First-principles data

compound, symmetry, case, functional, remark, calculated minimum direct energy gap [eV], observed
Li4Sr3SnPbN6, Cm, -, HSE06, -, 2.063, -
RbBeP, P-6m2, -, mTASK, -, 3.440, -
In2Ga2AsP3, R3m, at 1 GPa, r2SCAN0, -, 1.658, -
SrZrF6, Fm-3m, -, PBEsol, -, 7.116, -
Tl2SrSnTe4, I-42m, -, PBEsol, doubtful: the gap is so narrow that the bands may be crossed or inverted, 0.264, -
C40 CrSi2, -, uniaxial strain ε = +4.5% along [11-20], PBEsol, -, 0.420, unstrained CrSi2 (P6222): smallest direct gap = 0.67 eV (optical absorption)
Al6P2AsSb3, P3m1, -, WC, -, 0.252, -
Be2HgZnTe4, Pmm2, -, B1WC, -, 2.257, -
SrAu2O4, I4_1/a, cell parameters taken from BaAu2O4, r2SCAN+D3(BJ), -, 1.851, -
AgCuIn2Se4, I-4, at 4 gigapascals, HSE06, -, 0.961, "AgCuIn2Se4 (alloy, I-42d): band gap = 1.14 eV (film, optical absorption)"
Ga4AlAs3N2, C2, at 16 gigapascals, r²SCAN, -, 1.369, -
Li3TaO4, C2/m, -3% biaxial strain in the (001) plane, WC, -, 2.280, "unstrained Li3TaO4 (alloy, Fm-3m): smallest direct gap = 4.95 eV (diffuse reflectance)"
RbScTe2, R-3m, uniaxial strain ε = -0.5% along [1-100], DD-RSH-CAM+SOC, -, 2.313, -
ReAlSn, I4mm, -, HSE06, -, 1.552, -
InGa2Al3Sb6, P3m1, at 4 gigapascals, HSEsol, -, 1.012, -
BaSr3O4, Pm-3m, at 6 gigapascals, N12-SX, -, 3.834, -
Rb2YBiS4, P2/m, at 4 GPa, PBEsol, -, 2.318, -
Rb3YBr6, R-3, -, AM05, -, 4.545, -
Mg4Se3Te, Cm, uniaxial strain ε = +0.5% along [010], PBEsol+D3(BJ)-ATM, -, 1.948, -
ZrPt2S5Se, P3m1, -, r2SCAN+D3(BJ), doubtful: the gap is so narrow that the bands may be crossed or inverted, 0.894, -
InGaAs2, Pmn2_1, -, HISS, -, 0.967, "Ga0.5In0.5As (alloy, F-43m): band gap = 0.81 eV"
MgCdSn2Sb4, I-4, -, PBEsol+D3(BJ), doubtful: the gap is so narrow that the bands may be crossed or inverted, 0.130, -
MgBeZn4S6, P3m1, -, revM06, -, 5.286, -
MgCd2S3, P-3m1, -, RS-DDH, -, 2.572, -
SnGe5N8, F-43m, -1.6% biaxial strain parallel to (001), HSE06, -, 3.259, -
LiAgO, F-43m, -, HSE06, -, 0.176, -
BaSe3, P-42_1m, at 1 gigapascals, ωB97X, -, 6.732, "BaSe3 (P-421m) at ambient pressure: smallest direct gap = 1.7 eV (powder, optical absorption edge)"
Cd3Zn2Se2Te3, R3m, +1.5% biaxial strain parallel to (0001), M06-SX, -, 1.266, -
Al5P3As2, R3m, "(0001)-plane biaxial strain: +2.4%, cell clamped out of plane", HSE06, -, 2.846, -
chalcopyrite AgInTe2, -, uniaxial strain ε = +1.5% along [110], DD-RSH-CAM, -, 1.067, "unstrained AgInTe2 (I-42d): smallest direct gap = 1.12 eV (300 K, absorption)"
K4ZnP2, R-3m, -, DD-RSH-CAM, -, 2.315, -
tialite (Al2TiO5), -, -, HSE06, -, 5.009, -